Computed values

## RuSnSr2O6 [I4/m, tetragonal]
SevenNet-0 (machine-learned potential) results
lowest q = 0 optical phonon frequency ν_opt (minus sign if imaginary): -81.17 1/cm

## Li2PtGa [F-43m]
MS2 results
N(E) within ~0.2 eV of EF: 0.334 states/eV per atom
Fermi velocity averaged over the Fermi surface: 8.799 10⁵ m/s

## Nd2CuO4-type PdLa2O4, at a pressure of 4 GPa
GGA-PBE results
average volume per atom: 14.6 Å^3/atom
lab value: PdLa2O4 (I4/mmm) at ambient pressure: volume 14.82 Å³/atom (diffraction)

## FeMn3Co2O8 [R-3m, rhombohedral]
PBE+U results
lattice constant a: 6.052 Å
cell length c: 14.65 Å

## TaNb4N5 [P-6m2]
r²SCAN results
E_f: -1.38 eV per atom

## SnSi5Ge6 [Pm, monoclinic], ε_[100] = -1.6%, uniaxial
DFT-LDA results
remark: doubtful: the gap is so narrow that the bands may be inverted
directional harmonic mean hole mass ⟨1/mh*⟩⁻¹: 0.149 m0

## Cr2MgO4 [I4_1/amd, tetragonal]
DFT-LDA results
net magnetic moment μ: 0.00 μ_B/atom

## SnMnCu2S4 [Fmm2, orthorhombic]
GGA-PBEsol results
density: 4.538 g/cc
mean nearest-neighbor separation: 2.306 Å
lattice constant a: 7.658 Å
lattice parameter b: 7.662 Å
cell length c: 10.70 Å
average distance from the Mn site to its 4 nearest neighbors: 2.355 Å
lab value: SnMnCu2S4 (tetragonal, I-42m): density 4.343 g/cm³ (X-ray density)

## ordered Ta0.5Nb0.5N [P3m1, trigonal], ε_[11-20] = +2%, uniaxial
PET-MAD-S 1.6 (machine-learned potential) results
E(ε) − E(0): 5.390 meV per atom
applied uniaxial stress (σ > 0 for tension): 7.920 GPa

## cubic RuSrO3
TPSS results
E_f: -1.81 eV per atom

## ordered Hf0.75Zr0.25O2 [P-4m2, tetragonal], ε_biax = -3% in the (001) plane, all other strains zero
GGA-PBE results
directional harmonic mean hole mass ⟨1/mh*⟩⁻¹: 1.108 m0
E(ε) − E(0): 40.59 meV per atom
mean in-plane normal stress in the tension-positive convention: -20.05 GPa

## MoCrC2 [P63/mmc], +0.5% biaxial strain in the (0001) plane
GGA-PBEsol results
average volume per atom: 9.3 Å^3/atom